Computed values

| Compound | Space group | System | Functional | Calculated band gap [eV] | observed |
|---|---|---|---|---|---|
| Ba3In2Pb2 | Immm | - | r2SCAN | 0.00 | - |
| rhombohedral PbRa2TeO6 | No. 148 | start: r²SCAN | GW (G₀W₀@r2SCAN) | 3.35 | - |
| monoclinic Bi2K3 | No. 15 | - | HSE06 | 0.00 | - |
| rhombohedral Ag3Rb3P2 | No. 166 | - | HSE06 | 2.08 | - |
| hexagonal Ir3Os3Ta2 | No. 194 | - | PBE | 0.00 | - |
| rhombohedral ZrNiF6 | No. 148 | - | r2SCAN+U | 5.43 | - |
| monoclinic CoMg5O6 | No. 12 | - | PBE+U | 2.96 | - |
| rhombohedral magnesium hafnate | No. 155 | - | PBE0 | 7.15 | - |
| tetragonal VAg2LiO4 | No. 121 | - | r2SCAN | 1.76 | - |
| orthorhombic CrMn2Cl6 | No. 58 | - | r2SCAN+U+rVV10 | 1.31 | - |
| rhombohedral Fe2LuO4 | No. 166 | - | r2SCAN | 0.00 | optical gap = 0.5 eV (roughly, the onset of charge transfer from Fe²⁺ to Fe³⁺, at an unstated temperature, from optical transmittance, on a single crystal) |
| tetragonal Mn2LaGe2 | No. 139 | - | PBE | 0.00 | - |
| SiH4 | P21/c | - | r2SCAN | 6.99 | - |
| tetragonal barium diiodide | No. 129 | - | HSE06 | 3.45 | - |
| hexagonal Fe5Zr | No. 186 | - | r2SCAN | 0.00 | - |
| monoclinic FeCuNa2O4 | No. 11 | - | r2SCAN+U | 0.90 | - |
| cubic CaKP | No. 216 | - | r2SCANh | 2.45 | - |
| tetragonal SnBeLi2S4 | No. 82 | - | r2SCAN | 3.01 | - |
| rhombohedral lead metagermanate | No. 148 | - | r2SCAN | 3.55 | PbGeO3 (phase not stated): optical gap = 3.94 eV (powder, nanostructure, flower-like microstructures of nanorods 100-300 nm wide, optical absorption edge) |
| cubic tantalum(II) oxide | No. 221 | - | PBE | 0.00 | - |
| monoclinic Np2Se4S | No. 11 | - | r2SCAN | 0.00 | - |
| rhombohedral W2ScB6 | No. 166 | - | PBE | 0.00 | - |
| Rb2AgInBr6 | Pmc21 | - | HSE06 | 2.00 | - |
| hexagonal Os3WB | No. 194 | - | r2SCAN | 0.00 | - |
| monoclinic SrTeO2F4 | No. 11 | - | HSE06 | 4.91 | - |
| Zn2Ni7O10 | C2/m | - | r2SCAN+U | 0.09 | - |
| hexagonal manganous oxide | No. 194 | - | PBE+U | 1.57 | MnO (Fm-3m): band gap = 3.7 eV |
| 3R-Lu2CCl2 | - | - | HSE06 | 1.70 | - |
| orthorhombic CoYB4 | No. 65 | - | r2SCAN | 0.00 | - |
| GaHfTaO6 | Cc | - | PBE | 4.09 | - |
| Ba2SbTe | C2/m | - | HSE06 | 0.49 | - |
| Li2CuVS4 | I-4 | - | DD-RSH-CAM with spin-orbit coupling | 2.16 | - |